Simulation summary

Fe2GaB2 [Cmmm] | MACE-MPA-0 (machine-learned potential) | formation energy per atom -0.26 eV atom⁻¹
silver(I) perrhenate scheelite | GGA-PBEsol | cell volume per atom 13.5 Å³/atom; vs measured: volume = 14.18 Å³/atom (297 K, diffraction)
LaBiAl2O6 [I-42m], +3.6% equibiaxial strain in (001), other strain components zero | GGA-PBE | strain energy per atom 31.59 meV per atom | mean biaxial stress (tension positive) 11.74 GPa
NaSr2Ta3O10 [P4/mmm] | SevenNet-l3i5+D3(BJ) (machine-learned potential) | formation energy per atom -2.90 eV atom⁻¹
YRh3C [Pm-3m] | r²SCAN | cell volume per atom 14.4 Å³/atom
V6GaSi [Pm-3] | GGA-PBE | cell volume per atom 13.4 Å³/atom
Zr2CN [P4/mmm], under uniaxial strain of +3% in the [001] direction | MACE-MPA-0 (machine-learned potential) | cell volume per atom 12.8 Å³/atom
Sc2InAlO6 [R3], under 6 GPa pressure | r²SCAN | relative volume change -2.867 %
α-trisilicon tetranitride [P31c], uniaxially strained by +1.5% along [1-100], zero transverse strain | GFN1-xTB (tight binding) (remark: doubtful) | directional harmonic mean hole mass ⟨1/mh*⟩⁻¹ 2.378 m_e
Ga3AlAs3Sb [Pmm2] | HSE06+D3(BJ)-ATM | computed min. direct gap 1.406 eV
arsenious oxide, two-dimensional structure | GGA-PBEsol | mean NN distance 1.795 angstrom | vertical height h between the lowest and highest atoms 1.960 angstrom | unit-cell edge length a 4.470 angstrom | b lattice parameter 8.632 angstrom | O-site bond length averaged over the 2 nearest neighbours 1.810 angstrom
TaZrCN [Pmm2], at 4 GPa | GGA-PBE | unit-cell edge length a 2.884 angstrom | b lattice parameter 3.075 angstrom | unit-cell parameter c 5.386 angstrom | D_calc 10.37 g/cm³ | mean NN distance 2.243 angstrom | Zr-site bond length averaged over the 6 nearest neighbours 2.348 angstrom
Ga2InBAs4 [Pm], biaxially strained by +3.6% in the (001) plane | r²SCAN (remark: doubtful: the gap is so narrow that the bands may be crossed or inverted) | computed min. direct gap 0.174 eV
SrSbSe2F [P4/nmm], biaxially strained by +2.4% in the (001) plane | PBE+D3(BJ) | strain component in the direction normal to (001) -2.208 %
W2O3Se3 [Cmm2], under 2 GPa pressure | PBE+D3(BJ) (remark: doubtful) | smallest first-neighbour distance of oxygen 1.714 angstrom
SbGa2AlP4 [P-4m2] | PBEsol+D3(BJ) | formation energy per atom -0.07 eV atom⁻¹
K2PdBr4 [P4/mmm] | GGA-PBEsol | cell volume per atom 33.1 Å³/atom; vs measured: volume = 33.79 Å³/atom (diffraction)
HfZrSe4, two-dimensional structure, in-plane εxx = εyy = +2% | rSCAN | electron affinity (EA) 5.10 eV
KLaTi2O6 [Pmm2], shear strain of +3.6% between the [001] and [010] directions | GGA-PBEsol | strain energy per atom 4.762 meV per atom | shear stress 3.596 GPa
paraelectric lithium metatantalate | GGA-PBEsol | cell volume per atom 10.6 Å³/atom; vs measured: LiTaO3 (R3c): volume = 10.56 Å³/atom (diffraction)
InScN2 [Pna21] | GGA-PBEsol | computed min. direct gap 2.193 eV
IrPt [C2/m], under 4 GPa pressure | GGA-PBE | computed energy band gap 0.00 eV
MnBi2S4, two-dimensional structure, in-plane εxx = εyy = +0.5% | AM05 | highest spin moment of any atom 4.470 Bohr magnetons
4H-zinc monosulfide [P6_3mc], biaxially strained by +0.8% in the (0001) plane | GGA-PBEsol | lowest zone-center optical phonon frequency (negative if imaginary) 55.11 1/cm | direction-averaged optical dielectric constant 6.033 | orientationally averaged refractive index in the long-wavelength limit 2.456 | linear birefringence (e-ray index minus o-ray index) -0.001; vs measured: unstrained ZnS (phase not stated): electronic permittivity = 5.13; unstrained ZnS (wurtzite, P63mc): size of the birefringence = 0.02; unstrained ZnS (zincblende, F-43m): refractive index = 2.25 (at 10600 nm)
Hf3TaSe8, sheet | PW91 | N(E) within ~0.2 eV of EF 0.337 states/eV per atom
B2NAs [P-6m2], on the lattice of B2NP | vdW-DF-C09 | lowest zone-center optical phonon frequency (negative if imaginary) -420.6 1/cm
ZrNbO4 [P-4m2], +1.5% biaxial strain in the (001) plane | PET-MAD-S 1.6 (machine-learned potential) | strain energy per atom 8.664 meV per atom | mean biaxial stress (tension positive) 8.453 GPa
Mg4CdZnO6 [P-3m1] | GGA-PBE | directional harmonic mean hole mass ⟨1/mh*⟩⁻¹ 1.351 m_e
Sr2NbSnO6 [P4/mmm] | SevenNet-0 (machine-learned potential) | G_VRH 69.86 GPa | Hill-averaged Young's modulus 179.8 GPa | C11 275.4 GPa | C12 65.05 GPa | C13 76.51 GPa | C33 276.2 GPa
GaAl3PAs3 [R3m], +1% biaxial strain in the (0001) plane | GGA-PBE | strain component in the direction normal to (0001) -0.465 %
In2PAs [P-4m2] | GGA-PBEsol | G_VRH 28.98 GPa | Hill-averaged Young's modulus 74.85 GPa | C11 105.2 GPa | C12 28.21 GPa | C13 46.83 GPa | C33 84.08 GPa
CoPdSi2 [P21] | PET-OMat-S (machine-learned potential) | lowest zone-center optical phonon frequency (negative if imaginary) 97.32 1/cm